HSE06 run on delafossite AgScO2 (R-3m, no. 166) finished: calculated Eg^dir = 4.15 eV, calculated band gap with SOC = 3.51 eV; vs measured: optical gap 3.8 eV (powder, diffuse reflectance)
HSE06 run on VFeRuAl (F-43m, no. 216) finished: calculated Eg^dir = 1.04 eV
HSE06 run on KNaEuNbO5 (P4/nmm) finished: calculated Eg^dir = 3.50 eV
r2SCAN+rVV10 run on KInTe2 (I4/mcm, no. 140) finished: calculated Eg^dir = 1.54 eV
HSE06 run on YSi8O (R-3m, no. 166) finished: calculated Eg^dir = 2.03 eV
HSE06 run on Co4Si3O12 (I-42d, no. 122) finished: calculated Eg^dir = 3.90 eV
r2SCAN run on Au2Cr3Hf4Si3O24 (P1, no. 1) finished: calculated Eg^dir = 0.81 eV
HSE06 run on Zn(C2H3O2)2·2H2O (C2/c, no. 15) finished: calculated Eg^dir = 7.00 eV
HSE06 run on Cd2ZnAs6 (F222, no. 22) finished: calculated Eg^dir = 1.49 eV
HSE06 run on CdSn2I6 (C2/m, no. 12) finished: calculated Eg^dir = 2.95 eV
HSE06 run on CaNH (R3m, no. 160) finished: calculated Eg^dir = 3.96 eV
HSE06 run on Li4PbTe3 (R-3m, no. 166) finished: calculated Eg^dir = 2.36 eV
r2SCAN+rVV10 run on Sr3GeS2 (C2/m) finished: calculated Eg^dir = 0.68 eV
HSE06 run on Pr2Fe2O3Te2 (I4/mmm, no. 139) (remark: 4f levels left out) finished: calculated Eg^dir = 2.40 eV
HSE06+D3 run on β-InSe (P6_3/mmc, no. 194) finished: calculated Eg^dir = 1.21 eV, mass per unit volume = 5.69 g/cm³, ΔE vs. competing phases = 9 meV per atom; vs measured: band gap 1.34 eV (12 K, photoluminescence), density 5.55 g/cm³ (hexagonal)
r2SCAN run on MgNi2V2O8 (Cmce) finished: calculated Eg^dir = 2.36 eV
r2SCAN run on YAl3N4 (P6_3mc, no. 186) finished: calculated Eg^dir = 3.55 eV
HSE06 run on BeSn2O5 (Cmcm, no. 63) finished: calculated Eg^dir = 3.91 eV, mass per unit volume = 5.83 g/cm³, ΔE vs. competing phases = 171 meV per atom
HSE06+D3 run on GePH (R3m) finished: calculated Eg^dir = 2.97 eV, mass per unit volume = 3.33 g/cm³, ΔE vs. competing phases = 113 meV per atom
HSE06 run on NbOBr2 (C2, no. 5) finished: calculated Eg^dir = 1.89 eV
r2SCAN+U run on ordered Sr0.5Ca0.5V2O4 (C2, no. 5) finished: calculated Eg^dir = 1.39 eV
HSE06 run on Ga3AsP2 (P6_3mc, no. 186) finished: calculated Eg^dir = 1.93 eV, calculated band gap with SOC = 1.84 eV
HSE06 run on K3SbS3 (P2_13, no. 198) finished: calculated Eg^dir = 3.65 eV, calculated band gap with SOC = 3.51 eV
r2SCAN run on orthorhombic Y2W3O12 finished: calculated Eg^dir = 5.14 eV